BiAuBr6 (P-1): calculated and measured properties

Volume. Calculations give 31.06 Å³/atom with r2SCAN+rVV10. In the lab it is 31.30 Å³/atom (diffraction).